A He interstitial defect in Pd₆SiAs (space group No. 26) was studied in r2SCAN, where its He–host binding energy for a single guest atom equals -2.44 eV, its V(host + one He atom) − V(host) equals 10.0 Å³ and its net spin moment change of the simulation cell after inserting one helium atom equals 0.00 μB.

Nb₄MoTe₄ (space group No. 87) was studied in r2SCAN, where its calculated minimum direct energy gap equals 0.49 eV.

Zr₃AlGe₂Si₃ (space group No. 63) was studied in r2SCAN, where its enthalpy of formation equals -0.65 eV per atom.

LiO₂ (space group No. 58) was studied in a learned potential, on a structure that the potential relaxed and DFT didn't, where its V_MLIP (MLIP-relaxed geometry, not DFT-relaxed) equals 9.09 Å^3/atom, its MLIP formation energy (MLIP-relaxed structure, no DFT relaxation) equals -0.994 eV per atom and its MLIP energy above competing phases (MLIP-relaxed structure, no DFT relaxation) equals 122 meV/atom. In experiments on it, the volume is 9.61 Å³/atom (diffraction).

Within DFT (r2SCAN), NiAl₂O₄ (space group No. 74) (start: r²SCAN) is found to have an Eg (r2SCAN starting point of G0W0) of 1.52 eV.

Pt₃Ge (space group No. 148) was studied in r2SCAN, where its theoretical density equals 16.97 g/cm3, its energy relative to the most stable decomposition products equals 131 meV/atom, its energy of cohesion equals 5.42 eV per atom and its DOS at EF equals 0.60 per eV per atom.

RuBr₂ (space group No. 164) was studied in HSE06, where its calculated minimum direct energy gap equals 2.48 eV and its calculated E_gap with SO coupling equals 2.42 eV.

a β-CuSe(100) slab was studied in r2SCAN, where its surface energy per unit area equals 0.33 J m⁻².

Ag2BiIF4 (space group Pnma) was studied in HSE06, where its cell volume per atom equals 23.0 Å^3/atom.

Na2Si4O9 (space group P21/c) was studied in r2SCAN+rVV10, where its cell volume per atom equals 12.6 Å^3/atom.

Rb₂In₄Se₇ (space group No. 159) was studied in r2SCAN+rVV10, where its theoretical density equals 4.48 g/cm3, its energy relative to the most stable decomposition products equals 63 meV/atom and its energy of cohesion equals 3.29 eV per atom.

Sm₆WMo₅O₁₈ (space group No. 4) was studied in r2SCAN+U, where its theoretical density equals 8.00 g/cm3 and its energy relative to the most stable decomposition products equals 34 meV/atom.

Within r2SCAN+U, W(AsO₃)(AsO₄) (space group No. 5) (remark: the crystal is unstable) is found to have an energy cost of O₂ loss of 0.81 eV per molecule.

Hf₇Zr₈WO₃₂ (space group No. 121) was studied in HSE06, where its calculated E_gap with SO coupling equals 2.81 eV.

Within r2SCAN, ordered Hf₀.₅Ti₀.₅VSi (space group No. 51) is found to have a cell volume per atom of 15.1 Å^3/atom.

Within r2SCAN, a TaCoSi(100) slab (space group No. 216) (spin-unpolarized) is found to have a surface energy per unit area of 3.17 J m⁻².